BaSeI (space group Immm, #71); GW (G0W0 from HSE06); theoretical direct band gap 4.083 eV
PbSiGe2 (space group Pmm2); HISS; volume 25.5 A^3/atom
In₂AgPS₂ (space group I4̄m2, #119), on the lattice of AgIn2AsS2; rMGGAC; theoretical E_gap 1.02 eV
NbTl₂FrS₄ (space group I4̄2m, #121), +1.6% uniaxial strain along [110]; rev-vdW-DF2; theoretical E_gap 2.50 eV
ordered NaAl₀.₅Ga₀.₅Se₂ (space group I4̄2m, #121); r2SCAN meta-GGA; highest zone-center phonon frequency of the computed cell 375.2 cm-1; E_mix (ref. NaAlSe₂ and NaGaSe₂, both I4/mcm) 1.408 meV/atom
ordered Cd₀.₅Hg₀.₅S (space group C2, #5); optB88-vdW; theoretical E_gap 0.70 eV
SnLa₂Te (space group R3̄m, #166); DFT-LDA (remark: doubtful: it includes the strain energy of another functional's geometry); ΔEf -1.19 eV atom⁻¹
InIrRuHf (space group F4̄3m, #216); PET-OMAD-S (machine-learned potential); longitudinal sound velocity vl (polycrystalline) 4.784 km/s; transverse elastic wave velocity in the polycrystal 2.626 km/s; elastic Debye temperature θD 343.3 K
Cr2InB2 (space group Cmmm); HSE06 hybrid DFT; transverse elastic wave velocity in the polycrystal 3.443 km/s; elastic Debye temperature θD 523.4 K
CsHf2N3 (space group P-3m1); r2SCAN meta-GGA; lowest zone-centre optic mode frequency (negative when imaginary) 49.11 cm-1; Tr(κL)/3 at 300 K 9.311 W/(m·K); lattice thermal conductivity perpendicular to the c axis at 300 K 11.85 W/(m·K); lattice contribution to the c-axis thermal conductivity at 300 K 4.226 W/(m·K); average lattice thermal conductivity of the isotopically pure crystal at 300 K 9.337 W/(m·K)
magnesium germanium nitride (space group I4̄2d, #122); r2SCAN+D3(BJ)-ATM; lowest zone-centre optic mode frequency (negative when imaginary) 259.0 cm-1; mean electronic dielectric constant ε∞ 4.707; polarization-averaged long-wavelength refractive index 2.170; refractive index difference ne − no 0.080
IrTi₂ (space group I4/mmm, #139); DFT (PBEsol); density of states within about 0.2 eV of the Fermi energy 0.426 states/eV per atom; ⟨vF⟩ 4.514 10⁵ m/s; G_Hill 105.0 GPa; Young's modulus E in the Hill approximation 267.6 GPa; second-order elastic constant C11 327.6 GPa; second-order elastic constant C12 133.8 GPa
CGeSi₄ (space group Cm, #8); DFT (PBEsol); density of states within about 0.2 eV of the Fermi energy 0.081 states/eV per atom; G_Hill 71.57 GPa; Young's modulus E in the Hill approximation 176.8 GPa; Hill-averaged Poisson ratio 0.235; estimated Vickers hardness (empirical correlation) 10.81 GPa; longitudinal sound velocity vl (polycrystalline) 7.944 km/s
SnAl₂Se (space group I4̄2d, #122), +3% biaxial strain in the (110) plane; PET-MAD-S 1.6 (machine-learned potential); strain energy Es 15.33 meV/atom; mean biaxial stress (tension positive) 2.962 GPa
delta-Al3Ni2 (space group P-3m1), -3% uniaxial strain along [11-20]; HSE06 hybrid DFT; theoretical E_gap 0.00 eV
SnSi₄Ge₂C (space group Cm, #8), -4.5% biaxial strain in the (001) plane; DFT-LDA (remark: doubtful); lowest zone-centre optic mode frequency (negative when imaginary) 59.67 cm-1
ordered Mg₀.₄Cd₀.₄Hg₀.₂Se₀.₂Te₀.₈ (space group Cm, #8), -1% biaxial strain in the (010) plane; PET-MAD-S 1.6+D3(BJ) (machine-learned potential) (remark: without LO-TO splitting); top zone-centre optical mode 292 cm-1
LiIrTe2 (space group P-3m1); SevenNet-l3i5 (machine-learned potential); volume 21.8 A^3/atom
AuTi₂C (space group R3m, #160); DFT (PBEsol); lowest zone-centre optic mode frequency (negative when imaginary) 68.94 cm-1; 300 K lattice-scattering resistivity in the basal plane 65.02 micro-ohm cm; phonon-limited electrical resistivity ρc at 300 K 134.8 micro-ohm cm; dimensionless electron–phonon coupling λel-ph 0.837; electron mean free path at 300 K 1.903 nm
CuCsTe (space group P6̄m2, #187); HSE06 hybrid DFT; theoretical E_gap 1.49 eV
Ag2CdSiSe4 (space group I-42m), -1% uniaxial strain along [001]; HSE06 hybrid DFT; unit-cell edge length a 5.864 Å; unit-cell parameter c 12.04 Å; density 5.391 g/cm3; ⟨dNN⟩ 2.430 Å; shortest Se–neighbor distance in the first coordination shell 2.289 Å; maximum distance from Se to its first-shell neighbors 2.694 Å
Ga₂PdLaSi (space group I4mm, #107); r2SCAN+SOC; density of states within about 0.2 eV of the Fermi energy 0.309 states/eV per atom
LiPbSb (space group F-43m); vdW-DF3-opt2; ΔEf -0.17 eV atom⁻¹
TiSi₂C₃ (space group I4̄m2, #119), +1.5% uniaxial strain along [001]; r2SCAN meta-GGA; strain energy Es 2.101 meV/atom; applied uniaxial stress (σ > 0 for tension) 4.114 GPa
Hg₂LaMg₂ (space group Fmmm, #69); HSE06 hybrid DFT; theoretical E_gap 0.00 eV
Ga2SeS (space group R3m), +0.5% uniaxial strain along [1-100]; r2SCAN+D3(BJ); unit-cell edge length a 3.681 Å; unit-cell parameter c 47.32 Å; density 4.508 g/cm3; ⟨dNN⟩ 2.391 Å; shortest Ga–neighbor distance in the first coordination shell 2.354 Å; maximum distance from Ga to its first-shell neighbors 2.438 Å
CdNaCsSe₂ (space group I4̄m2, #119); r2SCAN+D3(BJ); theoretical direct band gap 1.848 eV
AlCu₂Ni (space group F4̄3m, #216), on the lattice of PtCu2Al; vdW-DF-C09; theoretical E_gap 0.00 eV
HfSiO4 (space group I41/amd); BEEF-vdW; volume 11.0 A^3/atom; vs experimental value: volume = 10.73 Å³/atom (diffraction)
MnZnSn (space group P4/nmm); HSE06 hybrid DFT (remark: not the ground state; without LO-TO splitting); top zone-centre optical mode 203 cm-1
Mo₃V₃Ge₂ (space group R32, #155); TM; volume 14.1 A^3/atom
YCaAgF₆ (space group P3, #143); DFT (PBEsol); volume 12.4 A^3/atom